Calculated properties

Sr4Sb2S (I4/mmm) | DFT (r2SCAN) | formation energy: -1.50 eV/atom
Sr5CaAl4 (P4/mmm) | PET-OMat-S (machine-learned potential) | elastic constant C44: 21.16 GPa | Poisson's ratio (Hill average): 0.246 | longitudinal speed of sound in a polycrystal: 3.759 km/s | transverse speed of sound in a polycrystal: 2.182 km/s | elastic Debye temperature: 221.8 K
Cu3PSe4 (Pmn21), -3% biaxial strain in the (001) plane | AM05 | calculated smallest direct gap: 0.244 eV [measured: unstrained Cu3PSe4 (Pmn21): band gap 1.35 eV (optical band gap)]
orthorhombic Nb3P4 (Immm) | vdW-DF | formation energy: -0.14 eV/atom
trigonal Fe7Ni2 (P-3m1), under biaxial strain of +1.2% in the (0001) plane | PET-OMat-S (machine-learned potential) | energy relative to the unstrained cell: 3.499 meV/atom | mean in-plane stress, positive in tension: 3.998 GPa
orthorhombic NiPtAgCuAl4 (Pmm2) | EAM (force field) (remark: without LO-TO splitting) | highest zone-center phonon: 298 cm-1
hexagonal Hf3Ti3GeSi2 (P-62m) | DFT (r2SCAN) | lattice constant a: 7.021 Å | lattice constant c: 3.644 Å | density: 8.622 g/cm³ | mean distance to the nearest neighbour: 2.659 Å
monoclinic ordered Sr0.5Ca0.5As2 (C2/m) | HISS+SOC | volume: 24.8 Å³/atom
triclinic C6H10BrNPbS2 (P-1) | vdW-DF3-opt1 (remark: doubtful: it includes the strain energy of another functional's geometry) | formation energy: -0.23 eV/atom
trigonal GeSb4STe6 (P-3m1) | OFR2 (remark: doubtful: the gap is so narrow that the bands may be inverted) | hole mass (harmonic mean over directions): 0.111 m_e
tetragonal CrSn2O6 (P42/mnm), uniaxial strain ∥ [110]: -0.8% | DFT (PBEsol) | magnetic moment: 0.22 μB/atom
tetragonal Ag2Al3 (I4/mmm) | DFT (r2SCAN) | density: 5.869 g/cm³ | mean distance to the nearest neighbour: 2.668 Å | lattice constant a: 3.522 Å | lattice constant c: 13.54 Å | mean distance from the Ag site to its 14 nearest neighbours: 3.016 Å
trigonal ZrPt3Se6Te2 (P3m1) | HSE06+D3(BJ) | density of states within about 0.4 eV of the Fermi level: 0.185 states/eV per atom
tetragonal ZrCrIr6 (P4/mmm) | MACE-MPA-0 (machine-learned potential) | elastic constant C44: 220.0 GPa | Poisson's ratio (Hill average): 0.254 | longitudinal speed of sound in a polycrystal: 5.425 km/s | transverse speed of sound in a polycrystal: 3.115 km/s | elastic Debye temperature: 417.2 K
β-molybdenum monoboride, uniaxial strain ∥ [010]: -0.8% | hybrid DFT (HSE06) | volume: 10.1 Å³/atom [measured: unstrained MoB (I41/amd): volume 10.23 Å³/atom (diffraction)]
monoclinic Sr2GeO2Se2 (C2/m) | MACE-MPA-0 (machine-learned potential) | shear modulus (Hill average): 21.01 GPa | Young's modulus (Hill average): 55.54 GPa | Poisson's ratio (Hill average): 0.322 | longitudinal speed of sound in a polycrystal: 3.982 km/s | transverse speed of sound in a polycrystal: 2.042 km/s | elastic Debye temperature: 248.4 K
tetragonal Hf2FeIn (P4/mmm) | PET-OMat-S (machine-learned potential) | bulk modulus: 107 GPa
monoclinic ordered Cd0.5Hg0.5Se0.75S0.25 (Pm) | r2SCAN+rVV10 | median energy of the optical transitions: 3.537 eV
trigonal SrSbAsO6 (P312) | DFT (PBEsol) | shear modulus (Hill average): 53.20 GPa | Young's modulus (Hill average): 137.2 GPa | elastic constant C11: 249.3 GPa | elastic constant C12: 111.9 GPa | elastic constant C13: 55.01 GPa
monoclinic ScB3N4 (Cm) | DFT (PBEsol) | calculated band gap: 1.11 eV
Ba2Pt3CuSn4 (P-4m2), at 0.5 GPa | DFT (PBEsol) | volume: 23.3 Å³/atom
monoclinic Ge2PbCl7F (Cm) | DFT (LDA) (remark: doubtful: it includes the strain energy of another functional's geometry) | formation energy: -1.19 eV/atom
tetragonal LuFeSi (P4/nmm) | DFT (r2SCAN) | bulk modulus: 117 GPa
Nb2TaSiGe5 (C2), -2.4% biaxial strain in the (001) plane | DFT (PBEsol) | density of states within about 0.2 eV of the Fermi level: 0.416 states/eV per atom | energy relative to the unstrained cell: 22.51 meV/atom | mean in-plane stress, positive in tension: -10.05 GPa